Computed values

1. α-Pt2Si (100), 5.9 Å thick film: GGA-PBEsol mean nearest-neighbour distance 2.417 Å, distance between the top and bottom atomic planes of the slab 3.934 Å, min. internuclear distance 2.407 Å
2. face-centered cubic Pd (111), 9.1 Å thick film: GGA-PBEsol work function φ 5.40 eV [lab value: work function 5.67 eV ((111) face, from a review of measurements)]
3. Ir3Te4Se4 (P-1), S atom occupying a Se lattice site (3-fold site), 1 out of 12: SevenNet-0 (machine-learned potential) energy of substitution 0.14 eV
4. ZnInAlO4 (R3m), (11-20) surface, 4.9 Å film: WC calculated band gap 1.25 eV
5. PtCoGeSi (010) (Pmc21), 12.1 Å thick film: LDA near-Fermi-level density of states (DOS, window half-width ≈ 0.2 eV) 0.368 states/eV per atom
6. Ta2CN (11-20) (P3m1), 9.7 Å thick film: PET-OMAD-S (machine-learned potential) specific surface energy 1.80 J/m²
7. ZB InP (110), 12.6 Å thick film: PET-MAD-S 1.6 (machine-learned potential) specific surface energy 0.72 J/m² [lab value: surface energy 0.86 J/m² (single crystal, (110) face, indentation bend fracture)]
8. TiO2(B), (001) surface plane, 6.3 Å thick film: Buckingham (force field) specific surface energy 1.04 J/m² [lab value: TiO2 (rutile, P42/mnm): mean surface energy 2.2 J/m² (surface enthalpy)]
9. Ni3Al4 (C2/m), (001) surface, 4.6 Å film: GGA-PBE specific surface energy 1.28 J/m²
10. titanium tin telluride (TiSnTe4) (Imma): GGA-PBE a 7.684 Å, unit-cell parameter b 8.410 Å, c-axis lattice parameter 11.86 Å, theoretical density 5.867 g/cc, mean nearest-neighbour distance 2.825 Å, min. internuclear distance 2.787 Å
11. CdPbSSe (P63mc): HSE06@PBE calculated smallest valence-to-conduction band gap at the same k-point 1.871 eV
12. SnGeSi4N8 (Pm): GFN1-xTB (tight binding) calculated widest gap in the density of states around EF 1.558 eV, calculated energy separation between the highest filled and lowest empty states 1.558 eV
13. ordered Ge0.875Si0.125 (R3), Sb atom occupying a Ge lattice site (site 2 of 3), 14.3% Sb doping: GGA-PBEsol a 9.954 Å, c-axis lattice parameter 6.029 Å, ⟨d⟩ from the doped site to its 4 NNs 2.697 Å, relative change in volume per atom 4.889 %
14. MnAsO3 (R3m): WC net magnetic moment μ 0.80 μB per atom
15. cubic Laves phase Co2Sc, neutral vacant Co site, cell size N_atoms = 24: GGA-PBE (remark: doubtful) total spin magnetic moment of the cell 13.78 μB
16. Mo3WSe4Te4 (Pm), neutral vacant Te site (site 3 of 4), 24-atom cell, chemical potentials of the pure elements: rev-vdW-DF2 formation enthalpy 2.48 eV
17. LaCI, neutral vacant I site in a sheet, 24-atom cell, chemical potentials of the pure elements: PET-OMat-S (machine-learned potential) formation enthalpy 2.45 eV
18. Na (P63/mmc): SevenNet-0 (machine-learned potential) V/N 37.5 Å³ per atom [lab value: volume 37.81 Å³/atom (5 K, diffraction)]
19. ordered Sb2Se0.5Te2.5 (010) (C2/m), 4.2 Å thick film: PBE+D3(BJ) electron affinity χ 3.36 eV
20. Ga2NP (P-4m2), O atom occupying a N lattice site, 1 out of 8: LDA calculated energy separation between the highest filled and lowest empty states 0.000 eV
21. Cd12Se9TeS2 (Cm): GGA-PBE mean bond length at the Te site for 4-fold coordination 2.838 Å, mean bond length at the S site for 4-fold coordination 2.587 Å
22. beta-Si3N4: GGA-PBEsol (remark: doubtful: it includes the strain energy of another functional's geometry) E_f -1.26 eV/atom [lab value: formation enthalpy -828 kJ/mol (powder, 298.15 K, fluorine combustion calorimetry)]
23. NbMoTaVO8 (Cmm2): WC largest local spin magnetic moment μ_spin 1.795 μB
24. titanium vanadium oxide (TiVO3) (R-3): GGA-PBE (remark: not the ground state) largest local spin magnetic moment μ_spin 1.406 μB
25. orthorhombic GeSe, isolated sheet, 3 ML: HSE06@PBE calculated band gap 1.39 eV [lab value: GeSe (Pnma): band gap 1.26 eV (nanostructure, 4 layers, diffuse reflectance)]
26. yttrium scandium gallium nitride (YSc2Ga2N5) (R-3m), neutral vacant N site (next to 3 Ga and 3 Sc), 30-atom cell, chemical potentials of the pure elements: GGA-PBEsol formation enthalpy 2.63 eV
27. indium scandium oxide (InScO3) (C2/m), (001) surface plane, 13.1 Å thick film: AM05 ionization energy 6.40 eV
28. CdHgZnTe3 (Imm2), (010) surface, 4.6 Å film: LDA ionization energy 5.48 eV
29. Hf2SSe2Te (P3m1), neutral interstitial Hf, biaxially strained by +1.2% in the (0001) plane (ordered-cell indices), supercell of 24 atoms: PBE+D3(BJ) near-Fermi-level density of states (DOS, window half-width ≈ 0.4 eV) 0.319 states/eV per atom
30. hafnium tungsten nitride (HfWN2) (P-6m2): PET-OMAD-S (machine-learned potential) V/N 10.8 Å³ per atom
31. cubic PdSe2: GGA-PBE V/N 20.5 Å³ per atom [lab value: PdSe2 (Pbca): volume 21.20 Å³/atom (diffraction)]
32. Fe2AlB2 (Cmmm), (100) surface, 4.3 Å film: GGA-PBEsol mean nearest-neighbour distance 1.983 Å, distance between the top and bottom atomic planes of the slab 2.951 Å, min. internuclear distance 1.749 Å